DFT results

Cr2Fe5Pd3 in P2/m, strained +2.25% in shear between [001] and [010] by DFT-r2SCAN (remark: doubtful: the cells may be in different spin or electronic states, so their differences needn't come from the stated change) => D(E) averaged from about 0.2 eV below to about 0.2 eV above EF 0.798 states/eV per atom, spin polarization near the Fermi level -1.38 %, highest spin magnetic moment among all atomic sites 3.193 Bohr magnetons, E_strained − E_unstrained 140.9 meV atom⁻¹
VRh in P4/mmm, strained +1.12% in shear between [110] and [001] by DFT-PBEsol => D(E) averaged from about 0.2 eV below to about 0.2 eV above EF 1.077 states/eV per atom, Fermi velocity averaged over the Fermi surface 4.427 10⁵ m/s, E_strained − E_unstrained 0.736 meV atom⁻¹, shear stress 1.558 GPa
Co4PdNi in Cm by DFT-PBEsol => magnetic moment per atom 1.28 μB per atom
Cd3SeTe2 in P-3m1 by DFT-PBEsol => V/N 25.4 Å³/atom
sodium manganese dioxide in P-1 by PET-OMat-S (machine-learned potential) => V/N 11.3 Å³/atom [measured: NaMnO2 (C2/m): volume 10.70 Å³/atom (diffraction)]
FeRhAg in P4/nmm by DFT (LDA) (remark: not the ground state) => D(E) averaged from about 0.2 eV below to about 0.2 eV above EF 1.092 states/eV per atom, spin polarization near the Fermi level -7.02 %, highest spin magnetic moment among all atomic sites 2.462 Bohr magnetons, magnetocrystalline anisotropy energy (MAE, easy axis positive) 0.048 meV atom⁻¹, magnetocrystalline anisotropy energy density (positive for an easy axis) 0.552 MJ/m³, mL (most magnetic element) 0.089 Bohr magnetons
EuCu in P63/mmc by DFT-r2SCAN => theoretical band gap 0.00 eV
niobium pentafluoride in P4/n, at 1.5 GPa by r²SCAN+D3(BJ) (remark: doubtful) => hole effective mass (harmonic mean over directions) 6.731 m_e
tellurium dioxide in Fdd2 by DFT-PBEsol => a-axis lattice constant 7.669 Å, cell length b 10.56 Å, lattice parameter c 4.564 Å, density 5.736 g/cm³, mean distance to the closest neighbouring atom 1.914 Å [measured: TeO2 (paratellurite, P41212): density 6.019 g/cm³ (single crystal)]
Sr2CuAuO4 in C2/m by M06-HF => theoretical band gap 9.01 eV
Mn2Fe3Pt2Co in Pmm2 by HISS (remark: doubtful: the cell isn't fully relaxed) => D(E) averaged from about 0.2 eV below to about 0.2 eV above EF 0.188 states/eV per atom, spin polarization near the Fermi level 29.77 %, highest spin magnetic moment among all atomic sites 4.303 Bohr magnetons
Rb2MgGeS4 in I-42m by DFT-PBEsol => bulk modulus K 27 GPa
Tl2ZnF4 in I4/mmm, +2% biaxial strain in (001), no Poisson relaxation by DFT-PBEsol => onset energy of strong light absorption (abs. coeff. 10/μm) 3.888 eV, R(589 nm) 11.65 %, index of refraction at 589 nm 2.036, extinction coefficient at 589 nm 0.000, index of refraction at 193 nm 1.880, extinction coefficient at 193 nm 1.103
Al2Y3 in P4/mmm, at 6 GPa by DFT-PBEsol => D(E) averaged from about 0.2 eV below to about 0.2 eV above EF 0.642 states/eV per atom
SrAg2SnSe4 in I-42m, on the lattice of CaAg2SnSe4 by SCAN => theoretical direct band gap 0.973 eV
Ca4GaTaO8 in Cmmm by MS0 (remark: doubtful) => CBM effective mass 1.35 m_e